DFT results

rock-salt EuSe; DFT (r2SCAN); magnetic moment per atom: 3.50 Bohr magnetons per atom [experiment: saturation moment per atom 3.35 μB (NaCl type, 0 K, ferromagnetic state in applied field)]
hexagonal La5Ge3 (P6_3/mcm, hexagonal); vdW-DF2; m_spin(La): 0.00 Bohr magnetons
rhombohedral GaF3; DFT (r2SCAN); unit cell dimension a: 4.944 Å; c-axis lattice parameter: 13.133 Å [experiment: a = 5, c = 12.97 Å (VF3 type)]
wolframite-type MgWO4 (P2/c); rev-vdW-DF2 (remark: without LO-TO splitting); maximum zone-center phonon frequency (no LO-TO splitting): 896 cm-1 [experiment: highest zone-centre phonon 917 cm⁻¹ (Raman spectroscopy)]
C15 LaAl2; DFT (PBE); bulk modulus K: 67 GPa [experiment: bulk modulus 69 GPa]
cubic MnPd (Pm-3m, cubic); r2SCAN+rVV10; m_spin(Mn): 4.09 Bohr magnetons [experiment: MnPd (CuAuI type, P4/mmm): ordered moment 4.4 μB (for Mn, 298 K, neutron diffraction)]
B1 NaCl; DFT (PBE); E_form: -1.85 eV atom⁻¹ [experiment: formation enthalpy -411 kJ/mol (298 K, thermochemical table)]
LaOBr (P4/nmm); revTPSS; unit cell dimension a: 4.150 Å; c-axis lattice parameter: 7.431 Å [experiment: a = 4.159, c = 7.392 Å]
FeSi2 (Cmce); HSEsol; magnetic moment per atom: 0.00 Bohr magnetons per atom
calcite-type VBO3 (R-3c, rhombohedral); r2SCAN+D3; unit cell dimension a: 4.611 Å; c-axis lattice parameter: 14.454 Å [experiment: a = 4.573, c = 14.32 Å (diffraction)]
B2 TlBr; r2SCAN+D3; longitudinal elastic wave velocity: 2.30 km s⁻¹; transverse speed of sound: 1.23 km s⁻¹; ΘD: 130 K [experiment: longitudinal speed of sound 2.139 km/s (CsCl type, single crystal, 300 K, Hill average of single-crystal constants, ultrasonic pulse), transverse speed of sound 1.096 km/s (CsCl type, single crystal, 298 K, Hill average of single-crystal constants, ultrasonic pulse), Debye temperature 115.6 K (CsCl type, single crystal, 298 K, from elastic constants, Hill average of single-crystal constants, ultrasonic pulse)]
L12 YPd3 (Pm-3m); PBE+D3; unit cell dimension a: 4.069 Å [experiment: a = 4.076 Å (ordered Cu3Au type)]